MS0 predicts that ordered Mg0.5Cd0.5Te (R3m, #160) has a volume of 34.4 Å3/atom. DFT-r2SCAN gives Ag3Pt (Pm-3m, #221) (+3% uniaxial strain along [111], other dimensions held) (remark: doubtful: differences from other cells or methods may come from unequal k-meshes, smearings or other settings) a lowest optical phonon frequency at Γ (imaginary shown as negative) of 99.15 cm-1. AM05 gives Mg2InHf3Ir6 (Immm) (remark: doubtful: it includes the strain energy of another functional's geometry) a formation enthalpy of -0.72 eV/atom. DFT-HSE06 gives Sn2Ca2SiP (P4mm, #99) (on the lattice of Ca2Sn2AsP) a calculated VBM–CBM gap of 0.00 eV. DFT-PBEsol gives In3Ba2Ge (R-3m, #166) a formation enthalpy of -0.49 eV/atom. DFT-HSE06 gives Nb3ZrCN3 (Amm2, #38) a calculated VBM–CBM gap of 0.00 eV. DFT-r2SCAN predicts that Au4PdY (R3m, #160) has a formation enthalpy of -0.57 eV/atom. DFT-r2SCAN predicts that AgKF2 (P63/mmc, #194) has a volume of 16.4 Å3/atom. DFT-HSE06 gives Sc5Te (P4/mmm, #123) a calculated VBM–CBM gap of 0.00 eV. Experiment gives MgGeO3 (Pbca) an optical gap of 5.68 eV (polycrystal, 295 K, diffuse reflectance). OFR2 predicts that ilmenite-type MgGeO3 (R-3) has a calculated VBM–CBM gap of 4.05 eV. MS-B86bl predicts that PtCoRuW (Pmmm, #47) (on the lattice of WRuCoNi) has a magnetization M of 0.21 Bohr magnetons per atom. DFT-PBEsol gives PtNb3Hf2 (R-3m, #166) (remark: without LO-TO splitting) a highest phonon wavenumber at q = 0 (without LO–TO splitting) of 304 cm-1. PET-OMat-S (machine-learned potential) predicts that Sn2NbZrSb2 (P4mm, #99) has a formation enthalpy of -0.30 eV/atom. DFT-r2SCAN gives CoTi3 (Immm, #71) a longest Ti–X distance (X = first-shell neighbor) of 3.251 Å. r2SCAN+rVV10 gives FeCrTa2 (Fm-3m, #225) (+1% biaxial strain in the (001) plane) a volume of 14.4 Å3/atom. DFT-r2SCAN gives MgC2 (P42/mnm, #136) (+1% biaxial strain in the (001) plane, other dimensions held) an avg. NN distance rNN of 1.561 Å, a minimum first-shell distance around C of 1.247 Å and a longest C–X distance (X = first-shell neighbor) of 1.247 Å. vdW-DF-cx gives PtTaSe3Te (Cm, #8) (-1.2% biaxial strain in the (100) plane) a volume of 23.0 Å3/atom. PET-OMAD-S (machine-learned potential) gives BaCdO2 (R-3m) (remark: without LO-TO splitting) a highest phonon wavenumber at q = 0 (without LO–TO splitting) of 397 cm-1. HISS+SOC gives Cu2MgSiSe4 (Pmn21, #31) (-2.4% uniaxial strain along [010]) a calculated smallest direct gap of 2.577 eV. DFT-r2SCAN predicts that ScZn2LiO4 (I-42m, #121) (on the lattice of LiZn2AlO4) has a lowest optical phonon frequency at Γ (imaginary shown as negative) of 148.1 cm-1, an orientationally averaged electronic relative permittivity εr,∞ of 3.716, a directionally averaged long-wavelength refractive index of 1.928 and a refractive index difference ne − no of 0.010. HLE17 gives In2Al2PAs3 (P-4m2) a calculated VBM–CBM gap of 1.18 eV. DFT-HSE06 gives SnPd2Rh (P4/mmm, #123) (remark: without LO-TO splitting) a highest phonon wavenumber at q = 0 (without LO–TO splitting) of 217 cm-1. DFT-r2SCAN predicts that In2NiIrMg4 (P-6m2, #187) has a formation enthalpy of -0.26 eV/atom. DFT-HSE06 predicts that Al5In (Pmmm, #47) (on the lattice of AgAl5) has a N(E) within ~0.2 eV of EF of 0.368 states/eV per atom. PET-OMAD-S (machine-learned potential) gives LiAuRb2Se2 (C2/m, #12) a lowest optical phonon frequency at Γ (imaginary shown as negative) of 26.02 cm-1. non-SCC DFTB (tight binding) predicts that orthorhombic tridymite (SiO2) (C2221, #20) (-1% biaxial strain in the (100) plane) has an E(ε) − E(0) of 0.824 meV/atom and a half-trace of the in-plane stress tensor (compression negative) of -0.966 GPa. In experiments on GeO2 (P42/mnm), the volume is 9.21 Å³/atom (diffraction). DFT-r2SCAN predicts that GeO2 (Pnma, #62) has a volume of 10.1 Å3/atom. DFT-r2SCAN gives Li3PSe4 (P-43m) a density of 2.503 g/cm3, an avg. NN distance rNN of 2.350 Å, a lattice constant a of 6.248 Å and an average distance from the Se site to its first coordination shell of 2.211 Å. Experimentally, unstrained LiInTe2 (chalcopyrite, I-42d) has a band gap of 1.46 eV. DFT-HSE06 predicts that LiInTe2 (P-3m1) (+1.5% uniaxial strain along [11-20], other dimensions held) has a calculated VBM–CBM gap of 0.76 eV. DFT (LDA) predicts that Cd3SSeTe (P3m1, #156) has a formation enthalpy of -0.50 eV/atom. DFT-r2SCAN gives Au2HfSr (P4/mmm, #123) (on the lattice of SrHfPd2) a N(E) within ~0.2 eV of EF of 0.682 states/eV per atom. DFT-HSE06 gives GaScCa (P63/mmc, #194) a N(E) within ~0.2 eV of EF of 0.118 states/eV per atom.